Compound  Symmetry  Case  Theory  Remark  Compression modulus [GPa]  expt.
Si  Pm-3m  -  PET-OMAD-S (machine-learned potential)  -  99  Si (diamond structure, Fd-3m): bulk modulus 102 GPa (single crystal)
hexagonal close-packed Ru  -  -  EAM (force field)  -  459  bulk modulus 320.8 GPa (298 K, isothermal)
ScSbSeTe₂  Cm  -  PET-MAD-S 1.6+D3(BJ) (machine-learned potential)  -  34  -
PtAuGe2  Pnnm  -  SevenNet-l3i5 (machine-learned potential)  -  111  -
AuCuI2  R3m  -  PBEsol  -  45  -
V₂MnCoSb₂  R3m  -  r²SCAN  -  168  -
Hg₂SeTe  P3m1  constrained to the Cd₂SeTe lattice  Stillinger-Weber (force field)  -  47  -
HfSn₃S₅Se₃  Pm  -  MACE-MPA-0+D3(BJ) (machine-learned potential)  -  37  -
SnGe₃Te₄  C2/m  -  PET-MAD-S 1.6 (machine-learned potential)  -  42  SnGe3Te4 (alloy, R3m): bulk modulus 34 GPa (resonant ultrasound spectroscopy at room temperature)
inverse perovskite Ba₃PbO  -  -  PBEsol  -  40  -
L12 MnZn₃  -  -  PET-OMat-S (machine-learned potential)  not the ground state  168  -
Ge₃As₄  Fd3̄m  -  PBE  -  60  -
HfTaTi2O8  Cmmm  -  SevenNet-l3i5 (machine-learned potential)  -  203  -
In₂GaAlS₆  Cm  -  SevenNet-0 (machine-learned potential)  -  54  -
face-centered cubic Ni  -  -  LDA  -  259  bulk modulus 177.3 GPa (fcc)
WAl  Cmmm  -  PET-OMAD-S (machine-learned potential)  -  202  -